First-principles data

According to PBEsol, ordered Mg0.5Cd0.25Zn0.25Se in R3m, #160 (remark: doubtful) has a static dielectric constant κ of 9.0.
According to PET-OMAD-S (machine-learned potential), HfNb3V2N6 in P3m1 has a formation enthalpy of -1.36 eV atom⁻¹.
According to PBEsol, MgTiAuCu in F-43m (remark: without LO-TO splitting) has an ω_max(Γ) of 286 1/cm.
According to HSE06, AlCuNiW in F-43m, #216 has a calculated band gap Eg of 0.00 eV.
At the r²SCAN level, Pb3SSe2 in P-3m1 (remark: doubtful) shows a hole effective mass mh* harmonically averaged over directions of 0.140 m0.
At the MACE-MPA-0 (machine-learned potential) level, InScS2 in P63/mmc, #194 shows an elastic constant C44 of 18.84 GPa, a νH of 0.245, an aggregate compressional wave velocity VP of 4.102 km s⁻¹, a polycrystalline transverse sound velocity of 2.384 km s⁻¹ and an elastic-constant Debye temperature TD of 277.3 K.
According to r²SCAN, RuTi4 in I4/m, #87 has a ρ_calc of 6.065 g/cm³, a ⟨dNN⟩ of 2.628 Å, a unit-cell edge length a of 7.206 Å, a c-axis lattice parameter of 3.085 Å and an average of the 12 shortest interatomic distances from the Ti site of 2.876 Å.
Experiment gives NiSi2 (Fm-3m) a plasma energy of 4.6 eV (Drude fit to optical constants). According to PBEsol, NiSi2 in Fm-3m, #225 has a DOS within ~0.2 eV of EF of 0.298 states/eV per atom, a mean magnitude of the group velocity on the Fermi surface of 6.564 10⁵ m/s, a ħω_p (directional average) of 5.486 eV and a ρ0λ averaged over transport directions of 13.10 10⁻¹⁶ Ω m².
According to PBEsol, Al3Rh5 in Cmmm, #65 has a DOS within ~0.2 eV of EF of 0.637 states/eV per atom, a Voigt–Reuss–Hill shear modulus of 85.66 GPa, an isotropic Young's modulus in the Voigt–Reuss–Hill (VRH) scheme of 227.8 GPa, a νH of 0.330, an aggregate compressional wave velocity VP of 6.049 km s⁻¹ and a polycrystalline transverse sound velocity of 3.048 km s⁻¹.
According to rev-vdW-DF2, RuTa3N4 in P-6m2, #187 has a calculated band gap Eg of 0.00 eV.
According to PBEsol, La2Co5NiCu4 in Cmmm has a formation enthalpy of -0.04 eV atom⁻¹.
At the LDA level, KNaYScTe4 in P2/m shows a hole effective mass mh* harmonically averaged over directions of 0.268 m0.